DFT results

PBE+U gives Sr7MnIr2O12 (#155) a net spin moment of 0.1 Bohr magnetons per atom.
DFT (PBE) gives MnB2 (#191) (remark: not the ground state) a density of electronic states g(E) within roughly 0.2 eV on either side of the Fermi level of 0.303 states/eV per atom, an average Fermi velocity of 5.072 10⁵ m/s, a spin polarization near the Fermi level of -0.11 % and a maximum spin magnetic moment on a single atom of 1.761 μ_B. When it is measured, the ordered moment is 2.6 μB (for Mn, 77 K).
DFT (PBEsol) gives CdHfO3 (R3c) a heat of formation of -2.6 eV/atom.
RPBE predicts that TaC (F-43m) has a density of electronic states g(E) within roughly 0.2 eV on either side of the Fermi level of 0.345 states/eV per atom and an average Fermi velocity of 7.143 10⁵ m/s.
SevenNet-l3i5 (machine-learned potential) gives TaWCN (#25) a volume of 11 A^3/atom.
DFT-LDA predicts that LaTe (#186) (remark: doubtful: it relaxed to a cell whose proportions differ from the given one's by over 8%) has a heat of formation of -0.9 eV/atom. Experimentally, LaTe (Fm-3m) has a formation enthalpy of -279.2 kJ/mol (298 K, Knudsen effusion mass spectrometry).
DFT-LDA gives HfNbN2 (#187) (remark: doubtful: it includes the strain energy of another functional's geometry) a heat of formation of -1.6 eV/atom.
DFT (PBEsol) gives ordered Hf0.5Ti0.5WO4 (#10) (ε_biax = +1.2% in the (001) plane) a density of electronic states g(E) within roughly 0.4 eV on either side of the Fermi level of 0.548 states/eV per atom, an energy difference ΔE with respect to the unstrained lattice of 2.490 meV per atom and an average in-plane normal stress (+ tensile, − compressive) of 3.050 GPa.
DFT (PBEsol) predicts that AsNbO4 (#33) (+2.4% [001] uniaxial strain, lateral dimensions fixed) (remark: doubtful) has a me* of 2.60 m_e.
DFT (PBE) predicts that NdSn2Pb (#123) has a volume of 28 A^3/atom.
PW91 gives Pt3Ge (#12) (under 12 GPa) a theoretical band gap of 0.0 eV.
Tersoff (force field) gives zinc-blende Si0.5Ge0.5 (#216) a modulus of rigidity (Hill average) of 56.96 GPa, an aggregate Young's modulus Y (VRH) of 140.1 GPa and an energy relative to the R-3m phase of -2.52 meV per atom.
SevenNet-0 (machine-learned potential) gives SrMgOS (#160) (under 4 GPa) a volume of 17 A^3/atom.
DFT (PBE) gives rock-salt GaN (#225) a volume of 10 A^3/atom. Experimentally, GaN (P63mc) has a volume of 11.52 Å³/atom (diffraction).
r2SCAN meta-GGA gives Zr2Ti2NbN5 (#12) a minimum first-shell coordination distance d_min of Ti of 2.120 Å and a longest Ti–X distance (X = first-shell neighbor) of 2.250 Å.
rSCAN predicts that a free-standing 2D crystal of MoSSe (-1% in-plane biaxial strain) has a theoretical smallest direct gap of 1.703 eV.
DFT (PBE) predicts that Ag2AuSn (#6) has a heat of formation of -0.1 eV/atom.
optB88-vdW gives InAlAsCl (#160) a volume of 30 A^3/atom.
RPBE gives L21 MnRu2Si a net spin moment of 0.8 Bohr magnetons per atom.
DFT (PBE) gives RbCaScN2 (#115) a softest optical mode frequency at q = 0 (negative if unstable) of -39.62 cm-1.
PBE+rVV10L gives FeSeS (#31) a volume of 15 A^3/atom.
r2SCAN meta-GGA gives Ruddlesden-Popper Sr2SnO4 (I4/mmm) (+2% biaxial strain in the (001) plane) a direction-averaged hole mass mh (harmonic mean) of 1.408 m_e, an energy difference ΔE with respect to the unstrained lattice of 7.721 meV per atom and an average in-plane normal stress (+ tensile, − compressive) of 4.210 GPa.
revPBE+D3(BJ) gives ordered ZnSe0.8Te0.2 (#119) a heat of formation of -0.6 eV/atom.
DFT-LDA gives chalcopyrite AgGaSe2 (I-42d) (-3.6% biaxial strain in the (001) plane) (remark: without LO-TO splitting) a highest-frequency Γ mode without LO–TO splitting of 256 cm-1. As measured, unstrained AgGaSe2 (I-42d) has a highest zone-centre phonon of 252 cm⁻¹ (by infrared spectroscopy).
PBE+D3 predicts that C15 MgCu2 has a volume of 14 A^3/atom. When it is measured, the volume is 14.42 Å³/atom (diffraction).
MACE-MPA-0 (machine-learned potential) gives Sc3YAlN5 (#160) a softest optical mode frequency at q = 0 (negative if unstable) of 111.6 cm-1.
r2SCAN+rVV10 gives SnZnS2 (#187) a heat of formation of -0.6 eV/atom.
DFT-LDA predicts that Au3Ag2Sn (#12) (+2.4% biaxial strain parallel to (001), zero out-of-plane strain) (remark: doubtful) has an energy difference ΔE with respect to the unstrained lattice of 19.84 meV per atom.
DFT (PBEsol) predicts that trigonal Mg3Sb2 (uniaxially strained by +1.6% along [0001]) has a cell parameter a of 4.542 Å, a unit cell dimension c of 7.295 Å, a density ρ of 4.033 g/cm3, an avg. NN distance rNN of 2.879 Å, a minimum first-shell coordination distance d_min of Sb of 2.825 Å and a longest Sb–X distance (X = first-shell neighbor) of 3.092 Å. In experiments on unstrained Mg3Sb2 (P-3m1), the density is 4.09 g/cm³. In experiments on unstrained Mg3Sb2 (trigonal, P-3m1), a = 4.54, c = 7.23 Å.
r2SCAN meta-GGA predicts that CsCl-type ScAg has a volume of 20 A^3/atom. In the lab, ScAg (Pm-3m) shows a volume of 19.86 Å³/atom (diffraction).
DFT (PBEsol) gives ordered W0.5Mo0.5O3 (#25) a theoretical smallest direct gap of 0.569 eV.
r2SCAN meta-GGA predicts that Ru3Pd2Ge2Si3 (Cmmm) (at 3 GPa) has a volume of 13 A^3/atom.